Li$_4$ZrS$_4$ (lithium zirconium sulfide) [I$\bar{4}$2m] / HSE06 / atomic volume: 22.0 Å^3/atom
Rb$_2$BiSbO$_4$ [C2], uniaxial [100] strain of +1.5% / optPBE-vdW / ΔE vs. the undeformed cell: 0.435 meV atom⁻¹ / uniaxial stress (tension positive): 0.501 GPa
Ba$_2$HgBiSb (barium mercury bismuth antimonide) [P2$_1$/m] / PBEsol / polycrystalline shear wave velocity: 1.398 km/s / Debye characteristic temperature from elastic data: 139.2 K
Ru-Ga compound Ru$_3$Ga [Fm$\bar{3}$m] / PBEsol / total magnetic moment per atom: 0.32 μB/atom
Nb-V-Al compound NbVAl$_6$ [P4/mmm] / PET-MAD-S 1.6 (machine-learned potential) / E$_{form}$: -0.40 eV per atom
Cu-Sn compound Cu$_3$Sn [I4/mmm] / r2SCAN+rVV10 / E$_{form}$: 0.05 eV per atom; vs measured: Cu3Sn (orthorhombic Cu3Ti type, Pmmn): formation enthalpy -32.8 kJ/mol, or -0.085 eV/atom
Ba-Ni-Pt compound Ba$_2$Ni$_2$Pt [P$\bar{3}$m1] / LAK (remark: doubtful: it includes the strain energy of another functional's geometry) / energy relative to the composition-weighted average of Ba$_2$Ni$_3$ and Ba$_2$Pt$_3$ in their P$\bar{3}$m1 forms: -96.20 meV atom⁻¹
CsRb$_2$GaF$_6$ (cesium rubidium gallium fluoride) [P$\bar{1}$] / r²SCAN / ε$_∞$ (isotropic average): 2.088 / isotropically averaged refractive index n(λ → ∞): 1.445
KTaO$_3$ (potassium tantalum oxide) [R$\bar{3}$] / HSE06 / computed bandgap: 5.64 eV; vs measured: KTaO3 (Pm-3m): band gap 3.5 eV (powder, diffuse reflectance)
Rh$_3$Zn$_2$Sb (rhodium zinc antimonide) [P$\bar{3}$m1], [11$\bar{2}$0] axis strained by +3%, remaining dimensions unchanged / PET-OMat-S (machine-learned potential) / ΔE vs. the undeformed cell: 9.391 meV atom⁻¹ / uniaxial stress (tension positive): 6.442 GPa
Sr$_2$HgF$_6$ (strontium mercury fluoride) [Immm] / SevenNet-0 (machine-learned potential) / atomic volume: 16.2 Å^3/atom
Pb5Se4Te [R3m] / PBEsol / conduction-band effective mass: 0.57 m_e
BaAl$_2$GaSi (barium aluminum gallium silicide) [I4mm] / HSE06 / E$_{form}$: -0.34 eV per atom
Fe-Pt-Pd compound Fe$_2$PtPd [P4/mmm], +2.4% (001) biaxial strain / PBEsol / atomic volume: 13.6 Å^3/atom
Sn$_2$O$_3$ (tin oxide) [C2/m], -2% (001) biaxial strain / r2SCAN+D3(BJ) / lowest ω$_{opt}$(Γ) (< 0 if imaginary): 70.85 1/cm
Ti$_3$CuN$_2$ (titanium copper nitride) [P6$_3$/mmc] / PBEsol / elastic stiffness constant C$_{33}$: 282.4 GPa / elastic stiffness constant C$_{44}$: 60.28 GPa / ν$_{VRH}$: 0.311 / longitudinal wave velocity of the polycrystalline aggregate: 7.273 km/s / polycrystalline shear wave velocity: 3.810 km/s / Debye characteristic temperature from elastic data: 566.4 K
Ga2AlP2As [Cm], +1.6% uniaxial strain along [100] / GFN1-xTB (tight binding) / ΔE vs. the undeformed cell: 1.685 meV atom⁻¹ / uniaxial stress (tension positive): 1.510 GPa
Ba$_2$ZrGeO$_6$ [P4/mmm] / MACE-MPA-0 (machine-learned potential) / elastic stiffness constant C$_{44}$: 95.19 GPa / ν$_{VRH}$: 0.239 / longitudinal wave velocity of the polycrystalline aggregate: 6.495 km/s / polycrystalline shear wave velocity: 3.803 km/s / Debye characteristic temperature from elastic data: 520.0 K
TaMoSiC$_3$ [P3m1] / HSE06 / DOS within ~0.2 eV of E$_F$: 0.311 states/eV per atom
SrZn$_2$SiAs [I4mm] / PET-OMAD-S (machine-learned potential) / B$_0$: 61 GPa
Pd2InHf [P4/mmm] / HSE06 / lowest ω$_{opt}$(Γ) (< 0 if imaginary): 82.36 1/cm
Hf2ZrIn3 [Cmmm] / PBEsol / E$_{form}$: -0.28 eV per atom
Pd-Ag compound PdAg$_5$ [Cmmm], +2.4% (100) biaxial strain, out-of-plane dimension fixed / r²SCAN / nearest-neighbor distance averaged over all atoms: 2.892 Å / shortest Pd nearest-neighbour distance: 2.896 Å / largest Pd–ligand distance in the first coordination shell: 2.921 Å
CaSn$_2$S$_3$ (calcium tin sulfide) [I4/mmm], uniaxial [100] strain of +1.5% / PBEsol / lattice parameter c: 17.20 Å / ρ: 4.390 g/cm^3 / nearest-neighbor distance averaged over all atoms: 2.824 Å / shortest Ca nearest-neighbour distance: 2.814 Å / largest Ca–ligand distance in the first coordination shell: 2.867 Å / strain averaged over the two transverse directions: -0.442 %